Simulation summary

PBEsol+DMFT run on FePtPd2 (P3m1) finished: theoretical bandgap = 0.00 eV
SOGGA11-X run on AlCdCuS3 (Cm) finished: theoretical bandgap = 4.02 eV
DFT-r2SCAN run on Mo2Ru3 (P3m1), -0.75% uniaxial strain along [0001] finished: theoretical bandgap = 0.00 eV
DFT-HSE06 run on ZnTe (Pnma) finished: theoretical bandgap = 2.18 eV [experiment: ZnTe (F-43m): band gap = 2.39 eV (2 K)]
DFT-HSE06 run on ZrSeS (P-4m2), +0.5% uniaxial strain along [100] finished: theoretical bandgap = 0.76 eV [experiment: ZrSeS (P-3m1): band gap = 1.46 eV (single crystal, n-type, approximate)]
DFT-HSE06 run on Pb4BaS5 (Immm), on the lattice of BaPb4Se5 finished: theoretical bandgap = 1.83 eV
TM run on SnPb3Mg2S6 (P3m1) finished: theoretical bandgap = 0.00 eV
rev-vdW-DF2 run on TiHfS2Se2 (P-3m1), +1% biaxial strain in the (0001) plane, other dimensions held finished: theoretical bandgap = 0.00 eV
r2SCAN+D3(BJ) run on Ga3AlTeSeS2 (P1), P1 order with 50% unlike pairs finished: theoretical bandgap = 1.39 eV
DSH run on Bi2Ag2LiRb3 (Pm) finished: theoretical bandgap = 1.17 eV
HISS run on Ni2AuCuCo (P4mm), +1.6% biaxial strain in the (001) plane, other dimensions held finished: theoretical bandgap = 0.00 eV
DFT-r2SCAN run on SrReF6 (R-3m), on the lattice of BaReF6 finished: theoretical bandgap = 2.67 eV
DFT-HSE06 run on VTaSiC3 (P3m1), -1% uniaxial strain along [1-100] finished: theoretical bandgap = 0.00 eV
optB86b-vdW run on AsSb2Se4 (R-3m), on the lattice of AsSb2Te4 finished: theoretical bandgap = 0.00 eV
DFT-r2SCAN run on SnCdSTe (Cm), at 1.5 GPa finished: theoretical bandgap = 0.00 eV
DFT-HSE06 run on Co3WSi5 (I-4m2) finished: theoretical bandgap = 0.00 eV
rSCAN run on Ag8V (I4/mmm) finished: theoretical bandgap = 0.00 eV
DFT-r2SCAN run on TiNi2Si3 (R3m), at 1.5 GPa finished: theoretical bandgap = 0.00 eV
PBEsol+SOC run on NbSbTe (P4/nmm), on the lattice of PuSbTe finished: theoretical bandgap = 0.00 eV
DFT-PBEsol run on lithium ozonide (Imm2), +2.4% shear strain between [010] and [100] finished: theoretical bandgap = 0.00 eV
HISS run on Al6NiIrCu4 (P4mm) finished: theoretical bandgap = 0.00 eV
DFT (LDA) run on Al8Co2Ni2W3Ru (Fmmm) finished: theoretical bandgap = 0.00 eV
HISS run on Sc3Ca2O6 (C2/m) finished: theoretical bandgap = 0.00 eV
DFT-HSE06 run on Hf4BO3 (Pm-3m) finished: theoretical bandgap = 0.00 eV
HSE03 run on RbTlCu2F6 (I422), at 4 GPa finished: theoretical bandgap = 0.00 eV
HSE06+D3 run on C6H4Br2O2S (Pc) finished: theoretical bandgap = 4.16 eV
BEEF-vdW run on Fe4Co3Ni (I4/mmm) finished: theoretical bandgap = 0.00 eV
mBEEF run on ZrCoSi (Pnma) finished: theoretical bandgap = 0.00 eV
PBEsol+DMFT run on Ti4C5 (I4/m) finished: theoretical bandgap = 0.00 eV
DFT-r2SCAN run on VZrHf2N4 (Pmmm), at 6 GPa finished: theoretical bandgap = 0.00 eV
DFT-HSE06 run on MgY2Ni9 (R3m), +1.5% biaxial strain in the (10-10) plane, other dimensions held finished: theoretical bandgap = 0.00 eV
mTASK run on In2PdLu6 (P-62m), on the lattice of Y6PdIn2 finished: theoretical bandgap = 0.00 eV